Computed values

| compound | symmetry | system | functional | remark | result | observed |
|---|---|---|---|---|---|---|
| ZrTiCS | R3m | (11-20) surface, 5.0 Å film | vdW-DF-cx | - | electron work function 3.38 eV | - |
| Re2TaTi | #225 | neutral V_Ti, 32-atom supercell, elemental reference states | rVV10 | doubtful: it includes the strain energy of another functional's geometry | E_form 5.26 eV | - |
| ordered Sn0.25Si0.25Ge0.5O2 | #5 | - | r²SCAN+D3(BJ) | - | directionally averaged hole effective mass (harmonic mean) 3.156 m_e | - |
| InCuP2Se6 | #163 | - | PBE+D3(BJ) | - | average volume per atom 22.7 A^3/atom | - |
| Cd2AsCl | #156 | (11-20) surface, 8.9 Å thin film | PET-MAD-S 1.6 (machine-learned potential) | - | surface energy per unit area 0.20 J/m^2 | - |
| NiAs-type IrSn | P63/mmc | - | PET-OMat-S (machine-learned potential) | - | formation energy from the elements -0.23 eV per atom | - |
| ordered GaSe0.5S0.5 | #156 | - | SevenNet-l3i5+D3(BJ) (machine-learned potential) | - | average volume per atom 23.0 A^3/atom | - |
| open-framework Si (Si24) | - | (001) surface, 19.1 Å film with H-terminated surfaces | PBE | - | computed smallest valence-to-conduction band gap at the same k-point 0.603 eV | bulk Si (Cmcm): smallest direct gap 1.39 eV (powder, optical absorption edge) |